formula & space group & case & theory & remark & result & experiment \\
\hline
VNi20Sn2B6 & Fm-3m & (111) surface & RPBE & - & energy of hydrogen adsorption with the revised Perdew–Burke–Ernzerhof (RPBE) functional -0.45 eV; ΔE_OH* (RPBE) 0.27 eV; relative adsorption energy E$_{ad}$(H) − E$_{ad}$(OH) at the RPBE level -0.73 eV & - \\
Mo$_2$AlGe$_2$ & P4/mbm & - & DFT-r2SCAN & - & cell volume per atom 15.2 Å³ per atom & - \\
CrB$_2$O$_6$ & P2$_1$ & - & r2SCAN+rVV10 & - & net magnetization 0.00 μB/atom & - \\
SrGa2S4 & Fddd & - & HSEsol & - & calculated bandgap 3.89 eV & band gap = 4.4 eV (orthorhombic) \\
OsAs$_4$ & P2$_1$/c & - & r2SCAN+rVV10 & - & modulus of rigidity (G) 86 GPa; Young modulus 212 GPa & - \\
hafnium digermanide(001) surface & Amm2 & - & DFT-r2SCAN & - & surface energy per unit area 0.91 J/m² & - \\
RaNiP$_2$O$_7$ & P2$_1$/c & - & r2SCAN+U & the magnetic order is undecided & net magnetization 0.00 μB/atom & - \\
Sr$_{29}$Pb$_2$La$_2$Cr$_{31}$O$_{128}$ & I$\bar{4}$ & - & DFT-PBEsol & - & formation energy per atom -2.40 eV/atom & - \\
Ni8Pt & I4/mmm & (301) surface & RPBE & - & energy of hydrogen adsorption with the revised Perdew–Burke–Ernzerhof (RPBE) functional -0.41 eV; energy of oxygen adsorption with the revised Perdew–Burke–Ernzerhof (RPBE) functional 0.30 eV; hydrogen adsorption energy minus oxygen adsorption energy calculated with the RPBE functional -0.71 eV & - \\
Ga5AlSb5As & Pmm2 & - & r2SCAN+rVV10 & - & D$_{calc}$ 5.33 g/cc; energy relative to the most stable decomposition products 26 meV/atom; E$_{coh}$ 3.23 eV/atom & - \\
TaPtSi & Pnma & - & DFT-r2SCAN & - & modulus of rigidity (G) 82 GPa; Young modulus 222 GPa & - \\
TiNbN$_2$ & P4/mmm & - & DFT-r2SCAN & - & modulus of rigidity (G) 175 GPa; Young modulus 442 GPa & - \\
Zn$_7$MnV$_{16}$O$_{48}$ & C2/m & - & DFT-HSE06 & - & calculated bandgap 2.34 eV & - \\
Mg15AlSi15BAs24P8 & P1 & (1-10) surface & DFT-r2SCAN & may be polar & surface energy per unit area 0.76 J/m² & - \\
Co2Ni2Zn & I4/mmm & - & DFT-r2SCAN & - & D$_{calc}$ 9.04 g/cc; energy relative to the most stable decomposition products 40 meV/atom; E$_{coh}$ 4.12 eV/atom; density of states at the Fermi level 0.56 per eV per atom & - \\
Si$_6$C$_6$H$_7$ & Cm & neutral Si vacancy defect (VSi) & DFT-r2SCAN & - & vacancy-induced Δμ$_{tot}$ 0.00 Bohr magnetons & - \\
Sm(SeO$_4$)(OH) & P$\bar{1}$ & - & derived from HSE06, and from the study of self-trapping (r2SCAN+rVV10, with the carrier's self-interaction removed), with any spin-orbit correction & 4f levels left out & calculated E$_g$ (incl. any SOC shift) − STH level depth 2.99 eV & - \\
KCa$_4$Hg$_2$TlC$_{16}$ & C2/m & - & r2SCAN+rVV10 & - & modulus of rigidity (G) 58 GPa; Young modulus 143 GPa & - \\
InGaW$_3$O$_{12}$ & P2$_1$3 & - & DFT-PBEsol & - & cell volume per atom 18.3 Å³ per atom & - \\
Re23OsAl24Si24 & Amm2 & - & DFT-r2SCAN & - & formation energy per atom -0.50 eV/atom & - \\
KPtGa$_4$Ge$_2$(101) surface & P4/mmm & - & r2SCAN+rVV10 & - & surface energy per unit area 0.78 J/m² & - \\
Rb$_2$MgSnO$_4$ & I$\bar{4}$ & - & DFT-HSE06 & - & net magnetization 0.00 μB/atom & - \\
cubic antiperovskite AuCa₃N & - & - & r2SCAN+rVV10 & - & cell volume per atom 21.9 Å³ per atom & volume = 22.42 Å³/atom (diffraction) \\
ordered CsCd$_{0.5}$Zn$_{0.5}$ScSe$_{1.5}$S$_{1.5}$ & Amm2 & - & DFT-r2SCAN & - & net magnetization 0.00 μB/atom & - \\